DFT results

Task: estimate the r2SCAN+rVV10 result for AuCoPd2As2 (space group P-4m2, No. 115).
Answer: average volume per atom 16 Å^3/atom

Q: What does AM05 give for Mg2ZnO3 (space group I4/mmm) (+0.8% uniaxial strain along [001])?
A: The average volume per atom is 10 Å^3/atom.

Q: What does DFT-HSE06 give for NiPd5Ag2 (space group P2/m, No. 10)?
A: The average volume per atom is 15 Å^3/atom.

Task: estimate the r2SCAN+rVV10 result for TiMoSi2 (space group Pmm2, No. 25).
Answer: average volume per atom 14 Å^3/atom

In experiments on Y2AlSi2 (Immm), the volume is 20.17 Å³/atom (diffraction).
Task: estimate the HISS result for Y2AlSi2 (space group Immm, No. 71).
Answer: average volume per atom 20 Å^3/atom

Q: What does DFT-r2SCAN give for ZrHf2O (space group Cmmm)?
A: The average volume per atom is 17 Å^3/atom.

Q: What does DFT (LDA) give for CsInBr2 (space group C2/c, No. 15) (remark: doubtful: it relaxed to a cell whose proportions differ from the given one's by over 8%)?
A: The average volume per atom is 36 Å^3/atom.

Task: estimate the r2SCAN+rVV10 result for Sc2FeRuIn2 (space group Amm2, No. 38).
Answer: average volume per atom 17 Å^3/atom

Task: estimate the DFT-PBEsol result for LaSeCl (space group F-43m, No. 216).
Answer: average volume per atom 28 Å^3/atom

Q: What does MS-B86bl give for chalcopyrite ZnSnN2 (space group I-42d, No. 122) (at 2.5 GPa)?
A: The average volume per atom is 14 Å^3/atom.

Q: What does DFT-PBEsol give for In2AlGaB2N6 (space group P1) (at 4.5 GPa)?
A: The average volume per atom is 11 Å^3/atom.

Task: estimate the DFT-PBEsol result for TiGeN2O (space group Cc).
Answer: average volume per atom 15 Å^3/atom

Q: What does DFT-r2SCAN give for Ca8Cd3Ag (space group P422, No. 89)?
A: The average volume per atom is 33 Å^3/atom.

Task: estimate the PET-OMat-S (machine-learned potential) result for Li2MgZnAs2 (space group P-4m2, No. 115) (2:2 superlattice).
Answer: average volume per atom 19 Å^3/atom

Task: estimate the DFT-PBEsol result for wolframite-type ScNbO4 (space group P2/c).
Answer: average volume per atom 12 Å^3/atom

Q: What does SevenNet-0 (machine-learned potential) give for LaIrAl (space group P-62m)?
A: The average volume per atom is 21 Å^3/atom.

Q: What does PET-MAD-S 1.6 (machine-learned potential) give for Cs2NaLiSe2 (space group P-4m2)?
A: The average volume per atom is 31 Å^3/atom.

Q: What does optB88-vdW give for Y2Ag2Se3S (space group Cm, No. 8)?
A: The average volume per atom is 26 Å^3/atom.

Task: estimate the rev-vdW-DF2 result for MoFe3Si2 (space group P4/mmm, No. 123).
Answer: average volume per atom 11 Å^3/atom

Q: What does r2SCAN+SOC give for YCuSn (space group P4/nmm)?
A: The average volume per atom is 22 Å^3/atom.

Q: What does HSE12 give for BeHg3S4 (space group P-43m, No. 215)?
A: The average volume per atom is 22 Å^3/atom.

Measurements on NiB (Cmcm) find a volume of 8.02 Å³/atom (diffraction).
Task: estimate the DFT (LDA) result for NiB (space group Cmcm).
Answer: average volume per atom 8 Å^3/atom

Q: What does DFT-HSE06 give for SrGaN (space group P4/nmm, No. 129) (ε_[100] = -2%, uniaxial)?
A: The average volume per atom is 18 Å^3/atom.

Q: What does MACE-MPA-0 (machine-learned potential) give for NbPd6Ga (space group P4/mmm, No. 123)?
A: The average volume per atom is 15 Å^3/atom.